formula	symmetry	functional	volume [Å³ per atom]	expt.
Ti2Co3NiSi4	C222	DFT (r2SCAN)	12.6	-
TaWIr3Co3	Amm2	DFT (r2SCAN)	13.4	-
Li4Sc3InTe8	C2/m	PET-OMAD-S (machine-learned potential)	25.1	-
Ti2IrSi2	P4/mbm	DFT-PBEsol	14.4	-
Sr2MgZn	R3m	DFT (r2SCAN)	38.6	-
Co4Ni5Cu	Cm	DFT (r2SCAN)	10.7	-
ordered In0.8Ga0.2As0.8Sb0.2	Cm	DFT-PBEsol	28.2	-
ordered TiIrSi0.5Ge0.5	Pmn21	SevenNet-l3i5 (machine-learned potential)	15.2	-
thortveitite-type In2Si2O7	-	r2SCAN+rVV10	11.9	volume 11.89 Å³/atom (300 K, diffraction)
IrPd2Sn4	R-3m	DFT (r2SCAN)	21.0	-
Hf3TaSiC	Aem2	HISS	15.9	-
Co6Mg3AlSi2	Immm	DFT-PBEsol	11.5	-
L12 NbRu3	-	DFT-PBEsol	14.3	-
Ru4Al5Ge	Cmmm	DFT (r2SCAN)	13.5	-
FeRhNi2	I4/mmm	DFT-PBEsol	11.6	-
Co2Pt2NiAl	P4mm	DFT (r2SCAN)	12.7	-
GaSF	Pnnm	HSE06+D3	18.0	-
Hf4Mn	I4/m	MS-B86bl	19.4	-
Pd3NiGe4	Pm	DFT (r2SCAN)	15.5	-
InHf5N4	C2/m	DFT-PBEsol	13.9	-
Rb2AgTaS4	Fddd	PET-OMAD-S (machine-learned potential)	28.9	volume 29.64 Å³/atom (diffraction)
ordered Hf0.75Ti0.25SSe	Cm	HSE06+D3	23.4	-
Ba2RhH5	I4mm	DFT (r2SCAN)	16.2	-
Sr2Zn2HgAl	P-6m2	DFT-PBEsol	25.6	-
Rb2PdF6	Fm-3m	DFT (r2SCAN)	17.3	volume 17.48 Å³/atom (diffraction)
ZrCuGa	Pnma	MACE-MPA-0 (machine-learned potential)	16.7	-
YWN3	Ama2	hybrid DFT (HSE06)	14.7	-
LiCd2GaS4	I-42m	DFT (r2SCAN)	22.8	-
TlKS	Pnma	SCAN	30.0	-
Zr5FeZn4	P4/mmm	DFT (r2SCAN)	18.0	-
TaIrCu2Ni2	Imm2	DFT-PBEsol	12.1	-
Cd4ZnHgSe5Te	Cm	DFT (r2SCAN)	28.9	-